Calculated properties

HSE06 run on Ti2CuAl3 (Pm) (remark: without LO-TO splitting) finished: top zone-centre optical mode = 384 cm-1
rMS-RPBEl run on Ba2Zn2SnAs (P-6m2) (remark: doubtful: it includes the strain energy of another functional's geometry) finished: formation energy per atom = -0.60 eV atom⁻¹
PBEsol run on AuRbS2 (Pmmm) finished: V/N = 27.6 Å3/atom
r2SCAN+SOC run on AlRuHf4C2 (P-6m2) finished: density of states within about 0.2 eV of the Fermi energy = 0.501 states/eV per atom
optB88-vdW run on CuRu2W (Pmmm) finished: V/N = 14.0 Å3/atom
MACE-MPA-0 (machine-learned potential) run on Ga3AlIn2Sb6 (P1) (remark: without LO-TO splitting) finished: top zone-centre optical mode = 288 cm-1
r2SCAN run on TaNiSi (F-43m), at 20 GPa (remark: doubtful) finished: electronic mean free path at room temperature = 1.486 nm
r2SCAN run on ordered Al0.25In0.75P0.25As0.25Sb0.5 (Cm) finished: crystallographic density Dx = 5.078 g/cm³, avg. NN distance rNN = 2.611 Å, a-axis length = 14.58 Å, unit-cell parameter b = 4.347 Å, lattice parameter c = 7.554 Å, β (conventional cell) = 99.93 °
PBEsol run on W2ScCuO8 (C2/c) finished: V/N = 11.2 Å3/atom
HSE06 run on YLaSe3 (Pnma) (remark: doubtful: it includes the strain energy of another functional's geometry) finished: formation energy per atom = -2.22 eV atom⁻¹
r2SCAN run on akimotoite (magnesium metasilicate), +3% uniaxial strain parallel to [0001] (remark: without LO-TO splitting) finished: top zone-centre optical mode = 778 cm-1; vs observed: unstrained MgSiO3 (R-3): highest zone-centre phonon 802 cm⁻¹ (powder, 293 K, Raman spectroscopy)
TASK run on In3AlNSb3 (Cm) finished: density of states within about 0.2 eV of the Fermi energy = 0.269 states/eV per atom
LDA run on AuPdCa2 (Fm-3m) finished: density of states within about 0.2 eV of the Fermi energy = 0.466 states/eV per atom, average Fermi velocity = 6.932 10⁵ m/s
PBEsol run on CoTiGe (P-62m), -3.6% uniaxial strain parallel to [11-20] finished: density of states within about 0.2 eV of the Fermi energy = 0.743 states/eV per atom, maximum atom-resolved spin moment = 0.000 μB, strain energy per atom = 12.18 meV/atom, uniaxial stress σ (positive in tension) = -8.440 GPa
rVV10 run on SbNTe (P21/c), +3% biaxial strain in the (001) plane finished: maximum first-shell Te–neighbour separation r_max = 2.945 Å, strain along the (001) plane normal = -1.746 %
r2SCAN+rVV10 run on Pt2KAs2 (I4/mmm), keeping the KCo2As2 lattice finished: density of states within about 0.2 eV of the Fermi energy = 0.296 states/eV per atom